First-principles data

Formula  Space group  System  Functional  Remark  Result  observed
BN  F-43m  -  DFT (LDA)  -  mean atomic volume 5.8 Å³ per atom  volume 5.91 Å³/atom (diffraction)
GeSc₂SeTe₃  Imm2  under biaxial strain of +4.5% in the (100) plane, other dimensions fixed  DFT-PBE  -  hole conductivity effective mass (directional harmonic mean) 0.292 m_0; ΔE vs. the undeformed cell 31.38 meV atom⁻¹; average in-plane stress (σxx + σyy)/2 (tensile > 0) 3.356 GPa  -
T′-Pr₂CuO₄  I4/mmm  under biaxial strain of +1% in the (001) plane  DFT-PBE  -  out-of-plane strain normal to (001) -0.541 %  -
hcp Ag  P63/mmc  -  DFT-PBE  -  a-axis lattice constant 2.937 Å; unit-cell parameter c 4.783 Å; calculated density 10.03 g/cm^3; average nearest-neighbour interatomic distance 2.931 Å; minimum first-shell distance around Ag 2.931 Å; maximum first-shell Ag–neighbour separation r_max 2.937 Å  a = 2.93, c = 4.79 Å (diffraction); Ag (Fm-3m): density 10.49 g/cm³ (at STP)
Zr₄Nb₂N₃  C2/m  -  MACE-MPA-0 (machine-learned potential)  -  mean atomic volume 15.2 Å³ per atom  -
Ag3In3Bi2  Pm  -2% biaxial strain in the (001) plane  DFT-PBEsol  -  mean atomic volume 23.7 Å³ per atom  -
bcc Ta  -  -  DFT-r2SCAN  -  mean atomic volume 18.1 Å³ per atom  volume 18.01 Å³/atom (diffraction)
LaNiZn  P6̄2m  -  DFT-r2SCAN  -  DOS near EF (about ±0.2 eV) 0.696 states/eV per atom  -
ordered Hf₀.₅Ti₀.₅TaSi₄  Pm  under biaxial strain of -1.2% in the (001) plane  DFT-PBE  -  DOS near EF (about ±0.4 eV) 0.413 states/eV per atom; ΔE vs. the undeformed cell 4.079 meV atom⁻¹; average in-plane stress (σxx + σyy)/2 (tensile > 0) -3.752 GPa  -
GeSb₂S₄  R3m  -  DFT (LDA)  -  lowest zone-center optical phonon frequency (negative if imaginary) 53.94 1/cm  -
ordered LiI₀.₅Br₀.₅  P4/mmm  -  DFT-r2SCAN  -  lowest zone-center optical phonon frequency (negative if imaginary) -78.19 1/cm  -
BaMg₂Sb₂  P3̄m1  -  PET-OMat-S+D3(BJ) (machine-learned potential)  -  mean atomic volume 31.7 Å³ per atom  volume 31.92 Å³/atom (diffraction)
InTe  -  nanosheet, in the unit cell of InSe  DFT-PBE  -  calculated band gap 1.11 eV  -
ordered Cd₀.₂₅Hg₀.₂₅Zn₀.₅Te  Cm  -  HSE06@PBE  -  calculated band gap 1.05 eV  -
ordered Ga₀.₅Al₀.₅Sb  Ima2  -  optB88-vdW  doubtful: it includes the strain energy of another functional's geometry  energy relative to the ordered P4̄m2 structure -0.670 meV atom⁻¹  -
InBi  Immm  +1% axial strain in the [100] direction  DFT-PBEsol  -  calculated band gap 0.00 eV  -